DFT results

| compound | space group | system | functional | average volume per atom [Å³ per atom] | expt. |
|---|---|---|---|---|---|
| Ba2PdH4 | I4/mmm | - | r2SCAN meta-GGA | 17.8 | - |
| VFeO3 | R3c | - | r2SCAN meta-GGA | 10.0 | - |
| HfSeH2 | R-3m | - | MACE-MPA-0+D3(BJ) (machine-learned potential) | 12.3 | - |
| YRhSi | P4/nmm | - | GGA-PBEsol | 18.3 | - |
| InGa2P3 | Cmc21 | - | GGA-PBEsol | 21.7 | - |
| ZrAgAl2 | P4/mmm | - | optB88-vdW | 18.1 | - |
| V3Mn | Cmmm | - | PET-OMat-S (machine-learned potential) | 12.7 | - |
| Sc3Pt2Al | Immm | - | DFT-LDA | 18.0 | - |
| Cs2SnCl4IBr | I4mm | - | GGA-PBEsol | 33.8 | - |
| cubic Na3Sb | Fm-3m | uniaxially strained by -1% along [001] | vdW-DF3-opt1 | 25.5 | unstrained Na3Sb (P63/mmc): volume = 29.48 Å³/atom (diffraction) |
| CaRu2P2 | Fmmm | - | r2SCAN+SOC | 16.1 | - |
| ordered Ga0.875Al0.125S | P3m1 | uniaxially strained by -1% along [11-20] | r2SCAN+rVV10 | 21.5 | - |
| VIrSb | F-43m | at 2.5 GPa | HSE06 hybrid DFT | 18.3 | - |
| CuCrO2 | Cmcm | -1.5% uniaxial strain along [100] | PET-OMat-S (machine-learned potential) | 11.4 | unstrained CuCrO2 (R-3m): volume = 10.91 Å³/atom (diffraction) |
| CaMgSe2 | Cmcm | - | HSE06 hybrid DFT | 25.6 | - |
| Ba2MgS3 | Immm | - | WC | 27.3 | - |